compound	symmetry	system	functional	remark	result	lab value
tetragonal Ga₆LaPt	#123	-	r2SCAN	-	field gradient Vzz (Pt) 8.14 ×10²¹ V/m²; field gradient's asymmetry (Pt) 0.00	-
NiPd2Pt6	C2/m	-	r2SCAN	-	field gradient Vzz (Ni) 3.12 ×10²¹ V/m²; field gradient's asymmetry (Ni) 0.10; quadrupole coupling size (Ni) 12.2 MHz; highest NQR line (Ni) 6.12 MHz; field gradient Vzz (Pd) 1.17 ×10²¹ V/m²; field gradient's asymmetry (Pd) 0.78	-
Cu2BeSiS4	I-42m	neutral Be vacancy, Be-rich	r2SCAN	ends as Cu on Be's site beside a vacancy of Cu	defect formation energy 1.94 eV	-
triclinic AgH₃C₅O₃S	#2	at 300 K	r2SCAN	-	frequency below which heat is carried (90%) 92 cm-1	-
rhombohedral Co₂FeLa	#166	-	r2SCAN + SOC	-	magnetic anisotropy constant 1.26 MJ/m³; magnetic anisotropy energy 0.19 meV per magnetic atom	-
rhombohedral Al₃NO₃	#166	Gd on the Al site, site 6c at 0 0 0.37	r2SCAN with HSE06 band edges	4f levels left out	transition level above valence band (+1/0) 1.07 eV; transition level below conduction band (+1/0) 4.79 eV	-
monoclinic lutetium metaphosphate	#9	at 300 K	r2SCAN	-	four phonon percent of heat carrying phonons scattering 15; tunnelling percent of conductivity 26	-
Ag3SbS4	Pmn21	-	HSE06 + SOC	-	undoped Seebeck coefficient (a, 600 K) -579 μV/K; undoped Seebeck coefficient (b, 600 K) -825 μV/K; undoped Seebeck coefficient (c, 600 K) -790 μV/K	-
Zr5Pb3 on AlN(000-1)	-	-	r2SCAN	-	interface energy 1.58 J/m²	-
Ba4Au	Cm	-	r2SCAN	-	field gradient Vzz (Au) -10.4 ×10²¹ V/m²; field gradient's asymmetry (Au) 0.37; quadrupole coupling size (Au) 137 MHz; highest NQR line (Au) 70.2 MHz	-
Mg2HfO4	C2/m	Mn on Hf's site	r2SCAN with HSE06 band edges	further charges may be stable	transition level above valence band (0/-1) 2.76 eV; transition level below conduction band (0/-1) 2.72 eV; transition level above valence band (-1/-2) 4.11 eV; transition level below conduction band (-1/-2) 1.38 eV	-
hexagonal IrY₈	#189	-	r2SCAN	-	field gradient Vzz (Ir) 22.5 ×10²¹ V/m²; field gradient's asymmetry (Ir) 0.00; quadrupole coupling size (Ir) 445 MHz; highest NQR line (Ir) 222 MHz	-
trigonal H₂NpO₆P₂	#164	-	r2SCAN+rVV10	-	field gradient Vzz (H) 1.73 ×10²¹ V/m²; field gradient's asymmetry (H) 0.00; quadrupole coupling size (H) 0.119 MHz; highest NQR line (H) 0.090 MHz; field gradient Vzz (P) -2.70 ×10²¹ V/m²; field gradient's asymmetry (P) 0.00	-
tetragonal EuGe₂Ir₂	#139	-	r2SCAN	-	quadrupole coupling size (Ir) 17.9 MHz; highest NQR line (Ir) 8.95 MHz	-
tetragonal As₂CuGa₃Te₂	#115	Te vacancy	HSE06	-	transition level above valence band (0/-2) 0.51 eV; transition level below conduction band (0/-2) 0.42 eV	-
monoclinic Nb₂S₃Te	#6	-	r2SCAN+rVV10	-	rms displacement at 298 K (Nb, a) 0.073 Å; rms displacement at 298 K (Nb, b) 0.076 Å; rms displacement at 298 K (Nb, c) 0.092 Å; rms displacement at 298 K (Te, a) 0.087 Å; rms displacement at 298 K (Te, b) 0.086 Å; rms displacement at 298 K (Te, c) 0.091 Å	-
tetragonal NbPt₆V	#123	-	r2SCAN + SOC	-	orbital moments (spins along c, Nb) -0.034 μB; orbital moments (spins along a, Nb) -0.019 μB	-
monoclinic Hg₃S₄Tl₂	#15	on the r2SCAN+rVV10 structure	G0W0 and the Wannier-Mott model, for the lowest exciton, which may be dark or indirect	estimated for the indirect exciton, with the direct one at 2.53 eV, and with the binding by the Wannier–Mott model	calculated optical gap 2.39 eV	optical gap 2.05 eV (at an unstated temperature)
trigonal Br₉Mn₂NaRb₃	#164	-	r2SCAN	-	Curie temperature 239 K; spin wave stiffness 146 meV Å²; exchange stiffness 1.1 pJ/m	-
hexagonal Ge₂Mn₃Nb₃Si	#189	-	r2SCAN + SOC	-	magnetic anisotropy constant -0.32 MJ/m³; magnetic anisotropy energy -0.091 meV per magnetic atom	-
trigonal Cl₆CrMnNa	#163	-	r2SCAN + SOC	-	orbital moments (spins along c, Mn) 0.005 μB; orbital moments (spins along [1 −1 0], Mn) 0.004 μB	-
monoclinic La₄SbSn	#15	-	r2SCAN	-	plasma frequency 1.63 eV; rms Fermi velocity 2.34 ×10⁵ m/s; resistivity times mean free path 48.0 ×10⁻¹⁶ Ω m²; lowest plasma frequency 1.21 eV; highest plasma frequency 2.20 eV; resistivity times mean free path along best axis 29.5 ×10⁻¹⁶ Ω m²	-
trirutile-type magnesium bismuthate	-	Cr on the Mg site, in equilibrium with the phases into which the crystal would decompose	r2SCAN with HSE06 band edges	further charges may be stable	formation energy with Fermi level in mid gap 0.11 eV	-
rhombohedral HgMnTe₂	#160	-	r2SCAN + SOC	-	orbital moments (spins along c, Hg) 0.003 μB; orbital moments (spins along a, Hg) 0.006 μB	-